DFT results

crystal, symmetry, method, result, expt.
perovskite EuMnO3, -, r2SCAN meta-GGA, mean atomic volume 11.2 A^3/atom, volume 11.67 Å³/atom (diffraction)
BaLa2Ta2N6, I4/mmm, mBJ, theoretical TB-mBJ bandgap 0.80 eV, -
SrGeTeO6, P312, r2SCAN meta-GGA, density 5.24 g/cm³; E_compound − E_competing phases -58 meV/atom; cohesive energy of the solid 4.75 eV atom⁻¹, -
Co4Pt3, I4/mmm, r2SCAN meta-GGA, largest atom-resolved magnetic moment 2.10 μB; volume magnetization μ0M 1.14 T; abs(P(EF)) 59 %; min(E_non-FM) − EFM 7 meV per magnetic atom, -